hexagonal ditantalum nitride (P-31m) by vdW-DF3-opt2 → density of electronic states g(E) within roughly 0.4 eV on either side of the Fermi level 0.377 states/eV per atom
Mg3Y3IrZn2 (P-62m), (10-10) surface, 18.5 Å film by r2SCAN → surface energy 1.14 J/m²
Lu3Ni2PdPb3 (P-62m) by SevenNet-l3i5 (machine-learned potential) → incompressibility 83 GPa
RbLi2BiCl6 (R-3), lead atom occupying a bismuth lattice site, 1 in every 4 substituted by r2SCAN → total spin magnetic moment of the cell 1 μB, maximum local spin moment 0.214 μB
zirconium disilicide (ZrSi2) (C2/c), gold atom occupying a silicon lattice site (next to 4 Si and 4 Zr), 1 in every 20 substituted by rev-vdW-DF2 → density of electronic states g(E) within roughly 0.4 eV on either side of the Fermi level 0.249 states/eV per atom
MgCd3Se2Te2 (Cmm2), Au substituting for Cd (site 1 of 2), 1 in 12 by HSE06 → calculated maximum bandgap in the neighbourhood of the Fermi energy 1.189 eV, calculated energy gap between occupied and unoccupied states 0.000 eV
Co5Pd (P4/mmm), (110) slab, 7.2 Å thick by SevenNet-l3i5 (machine-learned potential) → surface energy 2.25 J/m²
La2Pt4Al3Si (P-4m2), neutral vacant lanthanum site, 30-atom supercell, referenced to the pure elements by r2SCAN → formation energy E_f 4.40 eV
InAlPAs (Cm), (010) slab, 6.1 Å thick by HSE06 → surface energy 0.77 J/m²
EuHgPb (P63mc) by r2SCAN → calculated band gap 0.00 eV
ScNbC2 (P63/mmc), (11-20) slab, 4.8 Å thick by r2SCAN → average nearest-neighbour interatomic distance 1.950 Å, vertical distance between the film's topmost and bottommost nuclei 3.443 Å, smallest interatomic separation 1.550 Å
CaCu2Al (R3m), (11-20) slab, 4.2 Å thick by SevenNet-0 (machine-learned potential) → surface energy 0.94 J/m²
TaNbC2 (P-3m1), chlorine atom occupying a carbon lattice site (next to 4 Nb and 1 Ta), 1 in every 16 substituted by PBEsol → density of electronic states g(E) within roughly 0.4 eV on either side of the Fermi level 0.385 states/eV per atom
Ag3AuSe2 (I4132) by PBEsol → ΔEf -0.05 eV/atom; vs lab value: formation enthalpy = -77.17 kJ/mol, or -0.1333 eV/atom (powder, 298.15 K, EMF of solid-state galvanic cells)
SnCdSe2 (P4/mmm), (110) slab, 8.7 Å thick by PBEsol → workfunction 4.21 eV
full-Heusler ScPd2Pb, neutral lead-on-scandium antisite, 32-atom supercell, referenced to the pure elements by PBEsol → formation energy E_f 2.35 eV
VPt4Pd2 (C2/m) by r2SCAN+SOC → density of electronic states g(E) within roughly 0.2 eV on either side of the Fermi level 0.910 states/eV per atom
Cr12IrRh3 (Fm-3) by r2SCAN → volume per atom 12.1 Å³/atom
Cu2FeSiSe4 (Fmm2) by PBEsol → calculated energy gap between occupied and unoccupied states 0.097 eV
Li2US3 (C2/m), neutral vacant lithium site (site 2 of 3), 36-atom supercell, referenced to the pure elements by PBEsol → formation energy E_f 2.00 eV
RhNi3Si2 (Pmc21), (010) slab, 6.9 Å thick by HISS → calculated band gap 0.00 eV
Ir7Rh (Fm-3m), neutral vacant iridium site (next to 12 Ir), simulation box of 32 atoms by r2SCAN+SOC → density of electronic states g(E) within roughly 0.4 eV on either side of the Fermi level 0.978 states/eV per atom
PdGeSe4, neutral vacant germanium site in a sheet, simulation box of 36 atoms by HSE06 → calculated maximum bandgap in the neighbourhood of the Fermi energy 0.500 eV, calculated energy gap between occupied and unoccupied states 0.500 eV
ZrTi2Sn2S10 (P3m1), bromine atom occupying a sulfur lattice site (site 6 of 10), 1 in every 30 substituted by rVV10 (remark: doubtful) → substitution energy E_sub -0.04 eV